Calculated properties

## Y2Ni7 (space group R-3m)
DFT-PBEsol results
E_f: -0.38 eV atom⁻¹

## rhombohedral Zr₃N₂ (space group R3m, no. 160)
PET-OMat-S (machine-learned potential) results
E_f: -1.43 eV atom⁻¹

## ScMnRuSi2 (space group I-4m2)
DFT-r2SCAN results
E_f: -0.76 eV atom⁻¹

## monoclinic Sc₄BBrCl₄ (space group C2/m, no. 12)
DFT-HSE06 results
remark: doubtful: it includes the strain energy of another functional's geometry
E_f: -1.74 eV atom⁻¹

## SrMg2Rh (space group Cmcm)
DFT-r2SCAN results
E_f: -0.33 eV atom⁻¹

## hexagonal NiIr₂Ti₃Si₃ (space group P6̄2m, no. 189)
r2SCAN+rVV10 results
E_f: -0.81 eV atom⁻¹

## monoclinic Sc₅MgN₆ (space group C2/m, no. 12)
DFT-HSE06 results
remark: doubtful: it includes the strain energy of another functional's geometry
E_f: -1.73 eV atom⁻¹

## orthorhombic Sr₄SeTe₃ (space group Cmmm, no. 65)
DFT-r2SCAN results
E_f: -2.11 eV atom⁻¹

## Ca2Nb2SnGe (space group Cmcm)
DFT-r2SCAN results
E_f: -0.42 eV atom⁻¹

## orthorhombic Ni₄Zr₃Ge₂Si₂ (space group Immm, no. 71)
DFT-PBEsol results
E_f: -0.91 eV atom⁻¹

## Mg5Rh4In (space group P4/mmm)
DFT-r2SCAN results
E_f: -0.43 eV atom⁻¹

## Pt2NiPdS8 (space group P-1)
HSE06+D3(BJ) results
E_f: -0.44 eV atom⁻¹

## monoclinic In₂Ag₂SeTe₃ (space group C2, no. 5)
DFT-PBEsol results
E_f: -0.25 eV atom⁻¹

## Ruddlesden–Popper potassium tetrafluoronickelate
DFT-r2SCAN results
remark: not the ground state
E_f: -2.73 eV atom⁻¹

## rhombohedral GaScN₂ (space group R3̄m, no. 166)
GAM results
remark: doubtful: it includes the strain energy of another functional's geometry
E_f: -0.44 eV atom⁻¹

## TaPd3 (space group P21/m)
PET-MAD-S 1.6 (machine-learned potential) results
E_f: -0.48 eV atom⁻¹
measured: TaPd3 (I4/mmm): formation enthalpy = -0.3742 eV/atom (direct synthesis calorimetry at 1473 K)